DFT (r2SCAN) predicts that Cd replacing Pd (Cd(Pd)) in V2Pd in No. 227 (substitution level 1/8) has an a of 6.924 Å, an average nearest-neighbor distance at the 16-coordinate dopant site of 2.927 Å and a ΔV/V (per-atom volumes) of 1.440 %.

hybrid DFT (HSE06) predicts that Cu3Nb2O8 in P-1 (remark: not the ground state) has a ΔHf of -1.8 eV/atom.

Experimentally, ZnO (P63mc) has an electron affinity of 4.4 eV (approximate value). WC predicts that the (110) surface of ZnO in I4/m (5.8 Å film) has an EA of 4.1 eV.

r2SCAN+rVV10 gives Ru2AlP in No. 63 a DOS near EF (about ±0.2 eV) of 0.315 states/eV per atom.

PBEsol+D3 predicts that BeZnS2 in No. 31 (remark: doubtful) has a harmonic average of the effective mass of holes over crystal directions of 0.700 mₑ.

hybrid DFT (HSE06) gives Rh replacing Be (RhBe) in alpha-BeO (substitution level 1/18) (remark: doubtful: two programs disagree under PBEsol) a largest atomic spin magnetic moment of 2.176 μ_B.

MACE-MPA-0 (machine-learned potential) predicts that TiCuAl4 in No. 139 has a Hill shear modulus of 43.88 GPa, a Hill Young's modulus EH of 113.4 GPa, an elastic constant C11 of 105.9 GPa, an elastic constant C12 of 84.25 GPa, an elastic constant C13 of 63.92 GPa and an elastic constant C33 of 199.6 GPa.

PET-OMat-S (machine-learned potential) gives a Zr2Ti3N5(0 1 0) slab in No. 71 (thickness t = 6.6 Å) a surface energy γ of 1.1 J m⁻².

MACE-MPA-0 (machine-learned potential) gives a RuIr2Co(1 0 0) slab in No. 139 (thickness t = 7.5 Å) a surface energy γ of 2.7 J m⁻².

DFT (r2SCAN) predicts that BaPdTe in No. 43 has a mean atomic volume of 30 Å³/atom.

hybrid DFT (HSE06) gives a neutral S monovacancy (VS) (site 3 of 3) in MgZn3S3Te in No. 6 (32-atom supercell, referenced to the pure elements) (remark: doubtful: it includes the strain energy of another functional's geometry) a ΔEf of 3.9 eV.

r2SCAN+rVV10 gives Hf3CoGe2 in No. 62 a DOS near EF (about ±0.4 eV) of 0.572 states/eV per atom.

BEEF-vdW predicts that Zr2Ti2Nb2Ni9 in No. 1 (remark: doubtful: it includes the strain energy of another functional's geometry) has a ΔE_mix vs. Cm Ti2Nb4Ni9 and Cm Zr4Ti2Ni9 of 5.797 meV atom⁻¹.

DFT (r2SCAN) gives a hexagonal Ni3Sn(0001) slab (thickness t = 4.2 Å) a workfunction of 4.7 eV.

hybrid DFT (HSE06) gives Ta replacing Sc (TaSc) (site 1 of 2) in Sc6SnSe5 in No. 12 (substitution level 1/24) (remark: doubtful: it includes the strain energy of another functional's geometry) a substitution energy of 3.5 eV.

hybrid DFT (HSE06) gives a CrFe3Sb4(10-10) slab in No. 164 (thickness t = 6.8 Å) a DOS near EF (about ±0.2 eV) of 0.330 states/eV per atom, a spin polarization P close to the Fermi level of 6.18 % and a largest atomic spin magnetic moment of 3.660 μ_B.

BEEF-vdW gives Bi replacing Sb (BiSb) in Sc2AsSb in No. 194 (substitution level 1/8) (remark: doubtful: it includes the strain energy of another functional's geometry) a substitution energy of 0.6 eV.

DFT-PBEsol predicts that Ir substituting for Mo in BaMoO4 in C2/c (1 in 4) has a reflectivity at 589 nm of 16.43 %, a refractive index at 589 nm of 2.363, a k at 589 nm of 0.002, a refractive index at 193 nm of 2.254 and a k at 193 nm of 0.904.

rev-vdW-DF2 predicts that the (100) surface of CdZn2S3 in Imm2 (7.7 Å film) has a calculated band gap of 2.0 eV.

DFT-PBEsol gives a MnCu3Al6(11-20) slab in No. 156 (thickness t = 6.1 Å) a magnetic moment per atom of 0.3 μB per atom.

DFT (r2SCAN) gives Se replacing As (SeAs) in K2SiAs2 in No. 72 (substitution level 1/12) a cell spin magnetic moment of 1 μ_B and a largest atomic spin magnetic moment of 0.242 μ_B.

hybrid DFT (HSE06) predicts that a TaMoFe4(10-10) slab in No. 164 (thickness t = 4.0 Å) has a DOS near EF (about ±0.2 eV) of 0.402 states/eV per atom, a spin polarization P close to the Fermi level of -13.95 % and a largest atomic spin magnetic moment of 3.245 μ_B.

DFT (r2SCAN) gives an IrB(11-20) slab in No. 187 (thickness t = 7.5 Å) a surface energy γ of 2.3 J m⁻².

Experimentally, bulk Cd2ZnSe3 (alloy, P63mc) has a band gap of 1.99 eV (295 K, photoluminescence). HISS predicts that a Cd2ZnSe3(11-20) slab in No. 156 (thickness t = 8.4 Å) has a calculated band gap of 2.8 eV.

PBEsol+U gives a CaCoF4(1 0 1) slab in No. 88 (thickness t = 9.4 Å) (remark: doubtful: it includes the strain energy of another functional's geometry) a surface energy γ of 0.7 J m⁻².

r2SCAN+D3(BJ)-ATM gives vanadium replacing Ti (5-fold site) in Ti3SiO8 in No. 8 (substitution level 1/9) (remark: doubtful: the result may have an error that comes from the set-up or the analysis) a largest atomic spin magnetic moment of 0.674 μ_B.

MS1 predicts that a Rb2TeAt6(1 0 1) slab in No. 87 (thickness t = 13.5 Å) has an ionization potential of 5.6 eV.

DFT (LDA) gives AgAlSe2 in No. 33 (remark: doubtful: it includes the strain energy of another functional's geometry) a ΔHf of -0.6 eV/atom.

DFT (r2SCAN) gives an IrCo3Ni2(11-20) slab in No. 156 (thickness t = 3.8 Å) (remark: doubtful: it includes the strain energy of another functional's geometry) a surface energy γ of 2.5 J m⁻².

vdW-DF3-opt2 predicts that Ta2WAl in P4/mmm has a DOS near EF (about ±0.2 eV) of 0.566 states/eV per atom and an avg. Fermi velocity vF of 3.704 10⁵ m/s.

MACE-MPA-0 (machine-learned potential) predicts that RhBi4 in No. 125 has a Hill shear modulus of 14.66 GPa, a Hill Young's modulus EH of 40.45 GPa, an elastic constant C11 of 109.3 GPa, an elastic constant C12 of 50.61 GPa, an elastic constant C13 of 35.95 GPa and an elastic constant C33 of 64.84 GPa.

MS0 gives ErCuPb in No. 186 a magnetic moment per atom of 1.0 μB per atom.